First-principles data

Task: estimate the PBE+D3(BJ) result for a 2D slab of ordered In$_{0.5}$Ga$_{0.5}$Se in P3m1, trigonal (layer count 4) (remark: doubtful).
Answer: ionization potential 5.59 eV

Q: What does DFT (LDA) give for a 2D slab of alpha-PbO (layer count 3)?
A: The ionization potential is 4.51 eV.

Q: What does rSCAN give for a (001) film of RbBr (about 10 Å thick, with Cs for the outermost Rb)?
A: The ionization potential is 5.73 eV.

Task: estimate the WC result for the (100) surface of LiCuO2 in C2/m (10.0 Å film).
Answer: ionization potential 5.95 eV

Q: What does DFT (LDA) give for the (1 0 0) face of Na$_{3}$BiO$_{4}$ in I-42m, tetragonal (thickness t = 5.2 Å)?
A: The ionization potential is 5.77 eV.

Q: What does hybrid DFT (HSE06) give for the (11-20) face of ordered In$_{0.5}$Al$_{0.5}$P in R3m, rhombohedral (thickness t = 6.0 Å)?
A: The ionization potential is 5.94 eV.

Q: What does DFT (LDA) give for a sheet of 3R-WS2 in R3m (3 layers) (remark: doubtful)?
A: The ionization potential is 5.25 eV.
Experiment gives WS2 (R3m) an ionisation energy of 5.74 eV (film, 1 layer).

Task: estimate the DFT-PBE result for the (11-20) face of La$_{2}$ScAlO$_{6}$ in R-3, rhombohedral (thickness t = 8.4 Å).
Answer: ionization potential 5.82 eV

Task: estimate the DFT-PBEsol result for the (11-20) surface of NaNbO3 in R3c (5.5 Å film).
Answer: ionization potential 5.80 eV

Q: What does optB88-vdW give for a sheet of WMoS4 in Cm (1 layer)?
A: The ionization potential is 6.09 eV.

Task: estimate the HSE06@PBE result for the (0 1 0) face of Ta$_{2}$O$_{5}$ in Cmmm, orthorhombic (thickness t = 13.0 Å).
Answer: ionization potential 6.82 eV

Task: estimate the DFT (r2SCAN) result for a 2D slab of MoSeTe in Pmn2$_{1}$, orthorhombic (thickness 1 layer) (remark: doubtful).
Answer: ionization potential 5.12 eV

Q: What does DFT (LDA) give for the (11-20) face of TlBiSeTe in R3m, rhombohedral (thickness t = 8.7 Å)?
A: The ionization potential is 4.78 eV.

Q: What does DFT (r2SCAN) give for the (1 0 0) face of Ga$_{2}$AlSb$_{3}$ in Imm2, orthorhombic (thickness t = 8.7 Å)?
A: The ionization potential is 4.86 eV.

Q: What does DFT-PBE give for the (010) surface of SrTaNO2 in Pmc21 (5.7 Å film)?
A: The ionization potential is 3.65 eV.

Task: estimate the PBEsol+D3(BJ) result for a 2D slab of ordered GaSe$_{0.5}$S$_{0.5}$ in R3m, rhombohedral (thickness 1 layer) (remark: doubtful).
Answer: ionization potential 5.92 eV